Simulation summary

r²SCAN+rVV10 gives Ba2ZnSbSe5 (Cmc21) an absolute value of the nuclear quadrupole coupling constant of antimony of 105 MHz and a position of the highest-frequency peak in the antimony NQR spectrum of 30.7 MHz.
DFT-r2SCAN gives CaIrN (P42/mmc, tetragonal) (remark: metallic, and in good metals electrons carry most of the heat) a K/μ of 2.05, a speed of longitudinal sound waves of 4.90 km/s, a transverse elastic wave velocity v_t of 2.67 km/s, an average sound velocity of 2.98 km/s, a Debye temperature θ_D of 348 K and a minimal lattice thermal conductivity (k_min) of 0.88 W/(m·K).
DFT-r2SCAN gives Cs2Th(BO3)2 (R-3m, rhombohedral) an enthalpy of formation of -2.88 eV atom⁻¹.
r²SCAN+rVV10 predicts that the 119Sn Mössbauer spectrum of Tl5Sn3Br12 (P-62m) has a Sn Mössbauer isomer shift with respect to CaSnO3 or SnO2 of 3.85 mm/s, a QS(Sn) of -0.32 mm/s, a main component V_zz of the EFG tensor at Sn of 3.41 ×10²¹ V/m² and a quadrupole asymmetry parameter for tin of 0.86.
DFT-r2SCAN gives La5Al3 (I4/mcm, tetragonal) a 11 component of the elastic stiffness tensor in Voigt notation of 76.6 GPa, a 12 component of the elastic stiffness tensor in Voigt notation of 26.8 GPa, a 13 component of the elastic stiffness tensor in Voigt notation of 25.7 GPa, a 33 component of the elastic stiffness tensor in Voigt notation of 49.9 GPa, a 44 component of the elastic stiffness tensor in Voigt notation of 12.5 GPa and a 66 component of the elastic stiffness tensor in Voigt notation of 25.9 GPa.
DFT-r2SCAN predicts that Ti6Pt5Ga (C2/m) has an absolute local spin moment on Ti including SOC of 0.61 μB.
DFT-r2SCAN gives ZrIrGa (Pnma) an ε_2^inter(0.5 eV) of 59, an ε_2^inter(0.75 eV) of 45, an ε_2^inter(1 eV) of 42, an ε_2^inter(1.25 eV) of 32, an ε_2^inter(1.5 eV) of 25 and an ε_2^inter(2 eV) of 17.
DFT-r2SCAN gives LaScCu2Si2 (P-3m1, trigonal) a ρλ along the worst axis of 45.4 ×10⁻¹⁶ Ω m².
DFT-r2SCAN predicts that HfTi2PdN (P4/mmm, tetragonal) has a Hf 5d electron count per atom (filled states) of 2.8, a hafnium 5d band centre (filled states only, Fermi level at zero) of -2.60 eV, a Ti 3d electron count per atom (filled states) of 2.7, a titanium 3d band centre (filled states only, Fermi level at zero) of -1.97 eV, a Pd 4d electron count per atom (filled states) of 9.1 and a palladium 4d band centre (filled states only, Fermi level at zero) of -3.50 eV.
DFT-r2SCAN gives LaY (Pmmn, orthorhombic) a ρλ along the worst axis of 61.6 ×10⁻¹⁶ Ω m².
DFT-r2SCAN predicts that HoNi5Si3 (Pnma) has an average Bader charge of Ho of 1.63 e, an average Bader charge of Ni of -0.42 e and an average Bader charge of Si of 0.15 e.
DFT-r2SCAN gives ZrTi2Ge (Cmcm, orthorhombic) a logarithmic derivative of the magnetic moment with respect to volume of 1.70 and a modulus of hydrostatic compression of 126 GPa.
DFT-r2SCAN predicts that CdZn3O4 (P3m1) has an average volume of cadmium atoms by Bader partitioning of 16.1 Å3, an average volume of zinc atoms by Bader partitioning of 10.8 Å3 and an average volume of oxygen atoms by Bader partitioning of 13.5 Å3.
r²SCAN shifted to the HSE06 gap predicts that BiCuF6 (R-3, rhombohedral) has a refractive index extrapolated to infinite wavelength of 2.01, a high-frequency dielectric constant of 4.05, a refractive index at a wavelength of 589 nm of 2.52, a Δn (long-wavelength limit) of 0.098, a refractive-index anisotropy at 589 nm of 0.262 and a direct absorption edge (α = 1 μm⁻¹) of 2.21 eV.
r²SCAN+rVV10 predicts that C15H8Cl4N2O (P-1, triclinic) has an average Bader charge of C of 0.24 e, an average Bader charge of H of 0.15 e, an average Bader charge of O of -1.23 e, an average Bader charge of N of -1.32 e and an average Bader charge of Cl of -0.23 e.
DFT-r2SCAN gives the 193Ir nuclear gamma resonance (NGR) spectrum of HfTi2Ir3 (P4/mmm, tetragonal) a mean isomer shift δ with respect to metallic iridium of 1.18 mm/s.
r²SCAN+U+rVV10 gives TlBiVI6 (P312) a d_NN(V–I) of 2.88 Å, a d_NN(Bi–I) of 3.08 Å and a d_NN(Tl–I) of 3.42 Å.
DFT-r2SCAN predicts that YSn3 (Cmcm, orthorhombic) has a spectral extent of optical hyperbolicity of 0.00 eV and a mean imaginary part of the interband dielectric function from 800 to 2500 nm of 46.
DFT-r2SCAN predicts that rock salt PrN (Fm-3m, cubic) has a K/μ of 1.46, a speed of longitudinal sound waves of 6.13 km/s, a transverse elastic wave velocity v_t of 3.67 km/s, an average sound velocity of 4.06 km/s, a Debye temperature θ_D of 463 K and a minimal lattice thermal conductivity (k_min) of 1.1 W/(m·K).
DFT-r2SCAN gives Gd2Mo4O15 (P-1, triclinic) a total magnetic moment per atom of 0.00 Bohr magnetons per atom.
r²SCAN+rVV10 gives Ag2BiCl6 (P42/mnm, tetragonal) a theoretical width of the forbidden gap in the insulating spin sub-band of 3.46 eV.
r²SCAN+rVV10 gives Ba6Se5S (C2/m, monoclinic) a 46 component of the elastic stiffness tensor in Voigt notation of 11.8 GPa.
DFT-r2SCAN predicts that LaBi2TaO7 (Imma, orthorhombic) has a 44 component of the elastic stiffness tensor in Voigt notation of 92.9 GPa, a 55 component of the elastic stiffness tensor in Voigt notation of 46.8 GPa and a 66 component of the elastic stiffness tensor in Voigt notation of 68.9 GPa.
r²SCAN+rVV10 shifted to the HSE06 gap gives PuTeBr (Cmcm, orthorhombic) an index of refraction for a-polarized light (589 nm) of 2.62, a b-axis refractive index at 589 nm of 2.28 and a refractive index n in the crystallographic c direction at λ = 589 nm of 2.70.
DFT-r2SCAN gives ScNiRhAu (Pmmm, orthorhombic) a d_NN(Ni–Au) of 2.69 Å and a d_NN(Sc–Rh) of 2.69 Å.
Experiment gives GaTe (P63/mmc) a smallest direct gap of 1.45 eV (film, optical transmission). Experiment gives GaTe (monoclinic, C2/m) a band gap of 1.7 eV. DFT-HSE06 predicts that GaTe (R3m) has a theoretical smallest valence-to-conduction band separation at the same k-point of 1.44 eV, a theoretical SOC-corrected band gap of 0.87 eV and a theoretical E_g^dir (with SOC) of 1.33 eV.
DFT-r2SCAN predicts that WNi6Cu (P4/mmm, tetragonal) has a W 5d electron count per atom (filled states) of 5.0, a tungsten 5d band centre (filled states only, Fermi level at zero) of -3.91 eV, a Ni 3d electron count per atom (filled states) of 8.8, a nickel 3d band centre (filled states only, Fermi level at zero) of -2.08 eV, a Cu 3d electron count per atom (filled states) of 9.8 and a copper 3d band centre (filled states only, Fermi level at zero) of -2.71 eV.
DFT-r2SCAN gives ZrFe2BC (Cmcm, orthorhombic) a Zr 4d electron count per atom (filled states) of 2.9, a Fe 3d electron count per atom (filled states) of 6.7, an iron 3d band centre (filled states only, Fermi level at zero) of -3.04 eV, a B 2p electron count per atom (filled states) of 2.7, a boron 2p band centre (filled states only, Fermi level at zero) of -3.89 eV and a C 2p electron count per atom (filled states) of 3.4.
DFT-r2SCAN predicts that Y6IrCu2 (Immm, orthorhombic) has an optical reflectivity R at 450 nm of 51 %, an optical reflectivity R at 550 nm of 57 %, an optical reflectivity R at 633 nm of 57 % and an optical reflectivity R at 650 nm of 57 %.
r²SCAN+rVV10 gives CsK2TlBr4 (P2/m) a hole effective mass at 2° from the c* axis of 1.4 m₀, a hole eff. mass (b direction) of 4.9 m₀ and an effective hole mass along a direction 2° from the a axis of 9.0 m₀.
r²SCAN+U gives LiNiIrF6 (P42nm) a Ni 3d electron count per atom (filled states) of 8.1, a Ni 3d-band center vs. VBM (occupied states) of -3.68 eV, an Ir 5d electron count per atom (filled states) of 6.9, an Ir 5d-band center vs. VBM (occupied states) of -1.81 eV, a F 2p electron count per atom (filled states) of 5.6 and a F 2p-band center vs. VBM (occupied states) of -5.41 eV.
DFT-r2SCAN gives WFe3Si2 (P4/mmm) a bulk modulus B of 226 GPa.